First-principles data

At the r2SCAN+D3(BJ) level, Ca5B3O9F in Cm (+0.75% uniaxial strain parallel to [010]) shows an ε_∞ (isotropic average) of 2.784 and a directionally averaged long-wavelength refractive index of 1.669.

According to GGA-PBEsol, SnPb3MgS5 in R3m (remark: without LO-TO splitting) has a maximum zone-center phonon frequency (no LO-TO splitting) of 275 cm^-1.

According to r²SCAN, MgCu2HfTe4 in I-42m (-2% biaxial strain in the (001) plane) (remark: doubtful) has a static dielectric constant ε_0 of 10.9.

According to r2SCAN-L, Bi2Sn2STe4 in P-3m1 has an electron band mass of 0.14 m₀.

According to PET-OMat-S (machine-learned potential), Bi3Pt2Fe2Zr4Sb in C2 has a bulk modulus K of 125 GPa.

At the DFT-LDA level, Ni2V3 in I4/mmm (+2% uniaxial strain parallel to [001]) shows a mean density of states in a window of roughly ±0.2 eV centred on E_F of 0.918 states/eV per atom.

According to HSE, AgLa5 in P4/mmm has a bulk modulus K of 26 GPa.

At the HSE level, Pb3Si4 in R-3m (on the lattice of Sn3Si4) shows a theoretical energy band gap of 0.00 eV.

At the HSE level, Ba2SrNBi in P4/mmm shows a formation energy per atom of -0.88 eV atom⁻¹.

At the HSE level, PdNiSi4 in P4/mmm (remark: doubtful: the cell and its end members may not have kept one structure) shows a mixing energy relative to NiSi2 and PdSi2 in the Fm-3m structure of 14.56 meV per atom.

According to optB88-vdW, AgLuSSe in R-3m has a theoretical energy band gap of 1.34 eV.

At the PBEsol+D3(BJ) level, SrS2 in Immm (remark: doubtful: it includes the strain energy of another functional's geometry) shows a formation energy per atom of -1.54 eV atom⁻¹.

At the HSE level, InZnAgSeS2 in P1 (remark: doubtful: it includes the strain energy of another functional's geometry) shows a mixing energy relative to AgZnInS3 and AgZnInSe3 in the Cm structure of 4.486 meV per atom.

At the GGA-PBEsol level, Zr2PdCu3In2 in P-4m2 shows a bulk resistivity at room temperature of 19.8 μΩ cm.

According to SOGGA, In2S in R-3m has a V/N of 23.6 Å^3/atom.

According to MS0, PbOsTaLi in F-43m has a V/N of 16.1 Å^3/atom.

According to r²SCAN, beta-MnB ((100) plane strained biaxially by -1%) has a net magnetic moment μ of 1.04 Bohr magnetons per atom. In the lab, unstrained MnB (Pnma) shows a saturation moment per atom of 0.96 μB.

At the r²SCAN level, ordered Cs0.5Rb0.5Te in Pmc2_1 ((001) plane strained biaxially by +1%) shows a V/N of 44.0 Å^3/atom.

At the DFT-LDA level, rocksalt ZrO in Fm-3m shows a V/N of 11.4 Å^3/atom. In the lab, ZrO (Fm-3m) shows a volume of 12.33 Å³/atom (diffraction).

According to r2SCAN+rVV10, AuPd4Hf in F-43m has a V/N of 16.2 Å^3/atom.

At the MGGAC level, ordered Zn0.5Hg0.5Te in P3m1 (+3% (11-20) biaxial strain, out-of-plane dimension fixed) shows a theoretical energy band gap of 0.90 eV.

At the r²SCAN level, La3NOS2 in C2/m shows a lowest zone-center optical phonon frequency (negative if imaginary) of 62.49 cm^-1, an ε_∞ (isotropic average) of 5.592 and a directionally averaged long-wavelength refractive index of 2.365.

According to r²SCAN, Au3Pd in I4/mmm has a bulk resistivity at room temperature of 2.5 μΩ cm.

At the r2SCAN-L level, AgCu2Ga in P4/mmm shows a formation energy per atom of 0.03 eV atom⁻¹.